Computed values

## Ca8AuBi5 (I-4), neutral Bi vacancy (site 1 of 2), 28-atom cell, from the pure elements
MACE-MPA-0 (machine-learned potential) results
formation energy: 1.88 eV

## Cs2Cd2SnTe4 (No. 12), (010) facet, 9.3 Å film
MS-PBEl results
electron affinity: 2.61 eV

## GeCr2VSe4S2 (No. 1)
BEEF-vdW results
remark: doubtful: it includes the strain energy of another functional's geometry
energy of mixing from GeCr2VSe6 and GeCr2VS6 in the R3 structure: 13.58 meV/atom

## LuSn2 (Cmcm), (001) surface, 6.4 Å film
HSE12 results
density of states within about 0.2 eV of the Fermi level: 0.556 states/eV per atom

## Ti6Al2C (No. 225)
mBEEF results
magnetic moment: 0.24 μB/atom

## MgGeO3 ilmenite, sulfur incorporated on the oxygen sublattice, 16.7% S
HISS results
theoretical widest gap near the Fermi level: 5.556 eV
theoretical gap between filled and empty levels: 5.556 eV
lab value: undoped MgGeO3 (Pbca): optical gap = 5.68 eV (polycrystal, 295 K, diffuse reflectance)

## perovskite SrHfS3, (100) facet, 14.1 Å film
rVV10 results
theoretical band gap: 1.77 eV

## Cd2SnSiAs4 (I-4), Ga substituting for Sn, 1 in 4
HSE06 hybrid DFT results
remark: doubtful: it includes the strain energy of another functional's geometry
substitution energy: 0.32 eV

## Co3Ni2Ag (No. 187)
PBEsol+DMFT results
largest lasting moment of a d shell in the paramagnet: 0.845 μB
largest instantaneous moment of a d shell: 1.629 μB
mass enhancement of the quasiparticles: 2.275

## K2HgGeSe4 (I-42m), (100) surface, 7.9 Å film
BLYP results
ionization potential: 5.05 eV

## thortveitite (Sc2Si2O7) (No. 12)
MS2 results
theoretical band gap: 4.90 eV

## ScGe2 (No. 63)
HISS results
density of states within about 0.2 eV of the Fermi level: 0.292 states/eV per atom

## In6GaN7 (No. 44)
B3LYP results
theoretical widest gap near the Fermi level: 1.092 eV
theoretical gap between filled and empty levels: 1.092 eV

## GaAl3P2Sb2 (No. 8), (010) facet, 10.3 Å film
r2SCAN+D3(BJ) results
remark: doubtful: it includes the strain energy of another functional's geometry
surface energy: 0.82 J/m2

## MgLa4Cu (P4/mmm)
PET-OMAD-S (machine-learned potential) results
remark: doubtful: it relaxed to a cell whose proportions differ from the given one's by over 8%
formation energy: -0.16 eV/atom

## Ti6BP2 (No. 189)
PET-OMat-S (machine-learned potential) results
remark: without LO-TO splitting
highest zone-center phonon: 586 cm-1